Computed values

LDA run on Ba4O3 (space group P-43m), +1.2% biaxial strain in the (111) plane finished: volume = 30 Å³ per atom
r²SCAN run on M'-YTaO4 (space group P2/c), -1.5% biaxial strain in the (010) plane (remark: without LO-TO splitting) finished: top optical phonon = 830 cm⁻¹ [experiment: unstrained YTaO4 (M' (modified monoclinic), P2/c): highest zone-centre phonon = 818 cm⁻¹ (powder, Raman-active modes only, Raman spectroscopy)]
PET-OMat-S (machine-learned potential) run on orthorhombic InGa4Sb5 (space group #44) finished: lowest optical phonon at the zone centre (negative if imaginary) = 37.49 cm⁻¹, mean lattice thermal conductivity at 300 K = 10.49 W/(m K), mean lattice thermal conductivity at 300 K with a single isotope of each element = 10.59 W/(m K) [experiment: Ga0.8In0.2Sb (alloy, F-43m): thermal conductivity = 0.068 W/(cm K), or 6.8 W/(m K) (polycrystal, 300 K)]
EAM (force field) run on tetragonal NiAu2 (space group #139) finished: bulk modulus = 154 GPa
LDA run on trigonal Ti2PtS2Se4 (space group #156) finished: density of states within about 0.2 eV of the Fermi level = 0.295 states/eV per atom
LDA run on orthorhombic TaW (space group #25) finished: volume = 17 Å³ per atom
HLE16 run on Sr2Cu2HfSe5 (space group C2/m) finished: hole mass (harmonic mean over directions) = 0.639 m_e
LAK run on rhombohedral Hf4Mo (space group #166) finished: density of states within about 0.2 eV of the Fermi level = 0.839 states/eV per atom
r2SCAN+rVV10 run on trigonal Mg3Mn2HgS6 (space group #156) (remark: not the ground state) finished: energy of formation = -1.3 eV per atom
TASK run on Eu2PdPtGe6 (space group Amm2) finished: density of states within about 0.2 eV of the Fermi level = 0.516 states/eV per atom, spin polarisation near the Fermi level = 39.01 %, largest spin moment on one atom = 6.493 μB
WC run on tetragonal In2AlPSb2 (space group #119) (remark: doubtful: the gap is so narrow that the bands may be crossed or inverted) finished: calculated band gap = 0.1 eV
GGA-PBEsol run on orthorhombic KLi2Bi (space group #59) finished: volume = 28 Å³ per atom
GGA-PBEsol run on Mn2CoAl (space group F-43m), -3% biaxial strain in the (110) plane (remark: doubtful) finished: net moment = 0.5 μB per atom [experiment: unstrained Mn2CoAl (F-43m): saturation moment per atom = 0.5 μB (polycrystal, 5 K, SQUID magnetometry)]
HSE run on hexagonal TiW2N3 (space group #186) finished: density of states within about 0.4 eV of the Fermi level = 0.415 states/eV per atom
GGA-PBEsol run on orthorhombic CrIr2 (space group #69) (remark: doubtful: it relaxed to a cell whose proportions differ from the given one's by over 8%) finished: density of states within about 0.4 eV of the Fermi level = 0.956 states/eV per atom, shear modulus (Hill average) = 204.1 GPa, Young's modulus (Hill average) = 513.1 GPa, highest zone-centre vibration of the computed cell = 276.4 cm⁻¹, Poisson's ratio (Hill average) = 0.257, longitudinal speed of sound in a polycrystal = 5.829 km/s
r2SCAN+rVV10+SOC run on tetragonal CaPdGa6 (space group #123) finished: volume = 19 Å³ per atom
SevenNet-l3i5 (machine-learned potential) run on rhombohedral Ga4NP2Sb (space group #160) finished: volume = 20 Å³ per atom
LDA run on hexagonal Ta5NbN6 (space group #189) (remark: doubtful: it includes the strain energy of another functional's geometry) finished: energy of mixing from NbN and TaN in the P63/mmc structure = -2.877 meV/atom
HSE run on trigonal Mo4Si2CN (space group #164) (remark: without LO-TO splitting) finished: top optical phonon = 611 cm⁻¹
WC run on ZnSi (space group R-3m) finished: density of states within about 0.2 eV of the Fermi level = 0.372 states/eV per atom
PET-OMat-S (machine-learned potential) run on Al4P3As (space group P-4m2), +0.8% uniaxial strain along [100] finished: energy relative to the unstrained cell = 0.478 meV/atom, uniaxial stress, positive in tension = 0.910 GPa
MVS run on orthorhombic CN2OS2 (space group #19) finished: calculated smallest direct gap = 2.871 eV
GGA-PBEsol run on Sr2Zn2GeSn (space group P-6m2) finished: bulk modulus = 46 GPa
r2SCAN-L run on hexagonal Au3Si (space group #194) finished: density of states within about 0.2 eV of the Fermi level = 0.298 states/eV per atom
PET-MAD-S 1.6 (machine-learned potential) run on monoclinic BaAsPN4 (space group #9) finished: shear modulus (Hill average) = 62.54 GPa, Young's modulus (Hill average) = 156.7 GPa, Poisson's ratio (Hill average) = 0.253, longitudinal speed of sound in a polycrystal = 6.193 km/s, transverse speed of sound in a polycrystal = 3.560 km/s, elastic Debye temperature = 484.0 K
HSE run on MgIn3 (space group I4/mmm) finished: lowest optical phonon at the zone centre (negative if imaginary) = 67.91 cm⁻¹
AM05 run on NbPt3 (space group P4/mmm), on the lattice of MoPt3 finished: density of states within about 0.2 eV of the Fermi level = 0.765 states/eV per atom, mean Fermi velocity = 5.666 10⁵ m/s
HSE run on eta-AuSn4 (space group #68), uniaxial [001] strain of -1.6% finished: density of states within about 0.2 eV of the Fermi level = 0.379 states/eV per atom, energy relative to the unstrained cell = 1.656 meV/atom, uniaxial stress, positive in tension = -1.167 GPa
HSE run on trigonal LaAgCdSb2 (space group #156), P = 1 GPa finished: volume = 28 Å³ per atom
r²SCAN run on orthorhombic Ti3Ni2PdGe3 (space group #38) finished: mean distance from Ni to its 4 nearest neighbours = 2.388 Å
r2SCAN+rVV10 run on CaCo2O6 (space group P-31m), +2.25% uniaxial strain along [11-20] (remark: doubtful: the cells may differ in a second way, such as a distortion that only some of them made, so their differences needn't come from the stated change) finished: density of states within about 0.2 eV of the Fermi level = 0.471 states/eV per atom
GGA-PBEsol run on orthorhombic FrK3Br4 (space group #65) (remark: doubtful) finished: hole mass (harmonic mean over directions) = 1.315 m_e